Computed values

Within DFT (PBE), tetragonal Cd₄O₄SbY [#123] (at 7.5 GPa) is found to have a relative volume change of -7.957 %.
cubic Mn₄N [#221] was studied in SevenNet-l3i5 (machine-learned potential), where its B_0 equals 177 GPa.
cubic HfN [#225] (in the InN lattice) was studied in DFT (PBE), where its DOS within ~0.2 eV of E_F equals 0.360 states/eV per atom, its average electron speed at the Fermi level equals 9.576 10⁵ m/s, its Hill shear modulus equals 102.7 GPa, its VRH-averaged elastic modulus E equals 251.6 GPa, its elastic stiffness c11 equals 308.4 GPa and its elastic stiffness c12 equals 74.28 GPa. In experiments on unstrained HfN (Fm-3m), the Young's modulus is 420 GPa (ceramic, 298 K, 5% porosity). In experiments on unstrained HfN (cubic, Fm-3m), the shear modulus is 202 GPa. In experiments on unstrained HfN (rock salt, Fm-3m), the C11 is 679 GPa and the C12 is 119 GPa.
monoclinic NiPt₃Si₄ [#6] was studied in PET-OMat-S (machine-learned potential) (remark: without LO-TO splitting), where its maximum zone-center phonon frequency (no LO-TO splitting) equals 426 cm⁻¹.
Within r2SCAN meta-GGA, monoclinic SSeTi [#12] (remark: doubtful: it includes the strain energy of another functional's geometry) is found to have a formation energy of -1.39 eV/atom.
Within SevenNet-0 (machine-learned potential), cubic Li₂Mg [#227] (biaxial ε_∥ = -1%, (001) plane) is found to have a cell volume per atom of 19.5 Å³ per atom.
rhombohedral AlInO₃ [#161] was studied in DFT (PBE), where its directionally averaged hole effective mass (harmonic mean) equals 2.692 mₑ.
InGaSe2 [P-3m1] was studied in PET-OMAD-S+D3(BJ) (machine-learned potential), where its frequency of the lowest Γ-point optical mode (negative values denote imaginary frequencies) equals 21.73 cm⁻¹.
Within RPBE, rhombohedral GaInO₃ [#155] is found to have a computed energy band gap of 1.54 eV. In experiments on GaInO3 (β-Ga2O3 type, C2/m), the band gap is 3.3 eV (approximate).
Within PET-OMAD-S+D3(BJ) (machine-learned potential), ZrTiO4 [Cmmm] (+0.5% biaxial strain in the (001) plane) is found to have a cell volume per atom of 11.4 Å³ per atom.
Within DFT (PBE), cubic C₂NbV [#227] is found to have a cell volume per atom of 10.2 Å³ per atom.
Within MACE-MPA-0 (machine-learned potential), MnPd [R-3m] (remark: not the ground state) is found to have a cell volume per atom of 15.4 Å³ per atom. When MnPd (P4/mmm) is measured, the volume is 14.84 Å³/atom (diffraction).
Within r2SCAN meta-GGA, Ti3O5 [C2/m] (+0.5% biaxial strain in the (100) plane) is found to have a DOS within ~0.4 eV of E_F of 0.388 states/eV per atom, a strain energy E_s of 0.471 meV per atom and a mean in-plane normal stress in the tension-positive convention of 1.671 GPa.
Within optB88-vdW, trigonal ordered Ge₁.₅Si₁.₅N₄ [#143] is found to have a computed energy band gap of 3.46 eV.
monoclinic NbO₅Ta [#11] (biaxial ε_∥ = +1.6%, (001) plane) was studied in DFT (PBEsol), where its directionally averaged hole effective mass (harmonic mean) equals 2.243 mₑ.
A nanosheet of BN (in-plane strain: +1%, biaxial) was studied in DFT-LDA, where its E_vac − E_VBM equals 6.18 eV.
Within r2SCAN meta-GGA, TaTiNb2Cu4 [P4mm] is found to have a cell volume per atom of 14.8 Å³ per atom.
Within HSE06@PBE, trigonal MgO₃Zn₂ [#156] ([1-100] axis strained uniaxially by -3%) is found to have a computed energy band gap of 3.03 eV. Experiment gives MgO3Zn2 (alloy, P63mc) a band gap of 3.99 eV (film, optical transmission).
zinc-blende CSi (biaxial ε_∥ = +3%, (110) plane) was studied in Vashishta (force field), where its cell volume per atom equals 10.8 Å³ per atom. Experimentally, unstrained CSi (F-43m) has a volume of 10.35 Å³/atom (diffraction).
Within GW (G0W0@PBE), orthorhombic GeO₄Zr [#65] is found to have a computed E_g^dir of 2.958 eV.
Within PBE+D3(BJ), W3MoTe8 [Pm] (-3% uniaxial strain along [100], other dimensions held) is found to have an avg. NN distance r_NN of 2.732 Å, a minimum first-shell distance around Te of 2.710 Å and a distance from tellurium to the furthest atom in its first coordination sphere of 2.790 Å.
Within Stillinger-Weber (force field), a sheet of WMoSe4 (+0.75% uniaxial strain along a shortest lattice vector) is found to have a strain energy E_s of 0.614 meV per atom and a uniaxial stress (tension positive) of 0.844 N/m.
Within DFT-LDA, monoclinic ordered Sn₀.₂₅Ge₀.₇₅Se [#6] (biaxial ε_∥ = +0.75%, (001) plane) is found to have a directionally averaged hole effective mass (harmonic mean) of 0.409 mₑ.
cubic AsCuGe [#216] was studied in MACE-MPA-0 (machine-learned potential), where its frequency of the lowest Γ-point optical mode (negative values denote imaginary frequencies) equals 73.08 cm⁻¹.
Within DFT (PBEsol), monoclinic Ge₆PbSi₅ [#5] is found to have an average nearest-neighbor distance at the 4-coordinate Pb site of 2.653 Å.
Within SCAN, cubic AsNa₆O₈Sb [#195] is found to have a computed E_g^dir of 3.207 eV.
tetragonal ordered Hf₀.₅Zr₀.₅GeO₄ [#82] was studied in DFT (PBE), where its frequency of the lowest Γ-point optical mode (negative values denote imaginary frequencies) equals 144.7 cm⁻¹, its average high-frequency dielectric constant equals 4.817, its long-wavelength refractive index n_∞ averaged over polarisation directions equals 2.195 and its optical birefringence (extraordinary minus ordinary) equals -0.071.
monoclinic ordered NiSi₀.₂₅Ge₀.₇₅ [#6] (biaxial ε_∥ = -1.5%, (010) plane) was studied in SevenNet-l3i5 (machine-learned potential), where its strain energy E_s equals 1.990 meV per atom and its mean in-plane normal stress in the tension-positive convention equals -1.665 GPa.
Within HSE06 hybrid DFT, monoclinic AlCl₄Cu [#10] ([100] axis strained uniaxially by +1.2%) is found to have a computed E_g^dir of 3.659 eV. Experiment gives unstrained AlCl4Cu (P-42c) an optical gap of 4.39 eV (powder, diffuse reflectance).
Within LAK, PtCu [Cmmm] (at 12 GPa) is found to have a DOS within ~0.2 eV of E_F of 0.383 states/eV per atom, an average electron speed at the Fermi level of 8.534 10⁵ m/s and an enthalpy difference with respect to the CsCl-type structure of 29.07 meV per atom.
rhombohedral B₅N₄P [#160] was studied in PET-MAD-S 1.6 (machine-learned potential), where its Hill shear modulus equals 260.9 GPa, its VRH-averaged elastic modulus E equals 603.3 GPa, its elastic stiffness c11 equals 590.6 GPa, its elastic stiffness c12 equals 103.2 GPa, its elastic stiffness c13 equals 112.6 GPa and its elastic stiffness c33 equals 828.4 GPa.
Within SevenNet-l3i5 (machine-learned potential), rhombohedral Bi [#166] (at 1.5 GPa) is found to have a cell volume per atom of 35.6 Å³ per atom. Experimentally, Bi (R-3m) at ambient pressure has a volume of 35.38 Å³/atom (diffraction).